First-principles data

## Ca2HfTiO6 (P4/mbm)
GW (G0W0@r2SCAN) results
calculated band gap: 4.1 eV

## FeV4Se4 (I4/m), fixed V4FeS4 cell
r2SCAN meta-GGA results
density of states within about 0.2 eV of the Fermi level: 0.618 states/eV per atom
spin polarisation near the Fermi level: 7.21 %
largest spin moment on one atom: 2.386 μB

## AuTi4 (Fmmm)
DFT (PBEsol) results
remark: doubtful: it relaxed to a cell whose proportions differ from the given one's by over 8%
density of states within about 0.2 eV of the Fermi level: 1.267 states/eV per atom

## Ni2Ti (Immm), fixed VNi2 cell
DFT (PBEsol) results
density of states within about 0.2 eV of the Fermi level: 0.736 states/eV per atom
mean Fermi velocity: 3.627 10⁵ m/s

## Lu2AlNbO7 (Cm), +0.8% biaxial strain in the (001) plane
DFT (PBEsol) results
remark: doubtful
hole mass (harmonic mean over directions): 3.325 m_e

## Hg3Pb2S2Te3 (Cm)
BEEF-vdW results
mean electron mass: 0.30 electron masses

## ScLaO2Se (Cmcm), uniaxial [100] strain of +2.4%
MACE-MPA-0 (machine-learned potential) results
volume: 19 Å³ per atom

## ordered W0.5Mo0.5O2 (Amm2)
rev-vdW-DF2 results
lowest optical phonon at the zone centre (negative if imaginary): 196.4 cm⁻¹

## SnCaS2 (P4/nmm), relaxed from the Pmn2_1 phase
HSE06 hybrid DFT results
calculated band gap: 0.9 eV

## Zn3Se2Te (I-4m2)
r2SCAN meta-GGA results
mean electron mass: 0.12 electron masses

## Bi4Sb2Se9 (Cm)
PET-OMat-S+D3(BJ) (machine-learned potential) results
remark: without LO-TO splitting
top optical phonon: 190 cm⁻¹

## CuGeF4 (C2/c), at 3 GPa
r2SCAN meta-GGA results
net moment: 0.2 μB per atom

## AlYCl6 (C2), +1% (001) biaxial strain
r2SCAN+D3(BJ) results
energy relative to the unstrained cell: 0.717 meV/atom
mean in-plane stress, positive in tension: 0.628 GPa

## Fe4WTi5 (P4/mmm), 4 GPa
MACE-MPA-0 (machine-learned potential) results
bulk modulus: 205 GPa

## FeMnNb (Imma)
DFT (PBEsol) results
density of states within about 0.2 eV of the Fermi level: 1.276 states/eV per atom

## L12-ordered Cu3Ag
DFT-LDA results
remark: doubtful: the k-mesh, or the interpolation on it, may be too coarse
density of states within about 0.2 eV of the Fermi level: 0.338 states/eV per atom
mean Fermi velocity: 8.805 10⁵ m/s

## D019 SnV3, -1.5% (0001) biaxial strain
DFT (PBEsol) results
volume: 15 Å³ per atom
lab value: unstrained SnV3 (P63/mmc): volume 15.99 Å³/atom (diffraction)

## Sb2Ga2SSe5 (Cm), -0.75% uniaxial strain along [001]
r2SCAN+D3(BJ) results
volume: 24 Å³ per atom

## Sn2CaO5 (C2/c)
HSE06 hybrid DFT results
calculated band gap: 3.3 eV

## chalcopyrite-type SnZnP2
r2SCAN meta-GGA results
calculated smallest direct gap: 1.268 eV
lab value: band gap 1.6 eV (chalcopyrite, direct, approximate value)

## TaGe (P6_3/mmc)
DFT-LDA results
calculated band gap: 0.0 eV

## Be2C3 (Pnnm)
DFT (PBEsol) results
mean electron mass: 0.34 electron masses

## PdZrSb (Pnma)
r2SCAN meta-GGA results
density of states within about 0.4 eV of the Fermi level: 0.465 states/eV per atom

## TaZrSr2O6 (Fm-3m)
SevenNet-l3i5 (machine-learned potential) results
shear modulus (Hill average): 58.75 GPa
Young's modulus (Hill average): 156.7 GPa
elastic constant C11: 300.3 GPa
elastic constant C12: 85.75 GPa
elastic constant C44: 38.33 GPa
Poisson's ratio (Hill average): 0.334

## Lu2AsTe (P-6m2)
DFT (PBEsol) results
volume: 24 Å³ per atom

## C15H7Cl2N4O2 (P2_1/c), 1 GPa
DFT-LDA results
hole mass (harmonic mean over directions): 0.999 m_e

## PbCu2Hf2SiAs2 (P-4m2)
PET-OMat-S (machine-learned potential) results
lowest optical phonon at the zone centre (negative if imaginary): 47.84 cm⁻¹

## Co5Ir2 (R-3m)
r2SCAN meta-GGA results
remark: doubtful: it includes the strain energy of another functional's geometry
energy of formation: 0.1 eV per atom

## V5Pt (C2/m)
DFT (PBEsol) results
volume: 13 Å³ per atom

## C18H12N4 (P-1), 1 GPa
r2SCAN+D3(BJ) results
remark: doubtful
hole mass (harmonic mean over directions): 0.624 m_e

## Al2Ru (I4/mmm), uniaxial [001] strain of -0.5%
MACE-MPA-0 (machine-learned potential) results
volume: 14 Å³ per atom

## PbSnZnS3 (I4mm)
r2SCAN+SOC results
volume: 24 Å³ per atom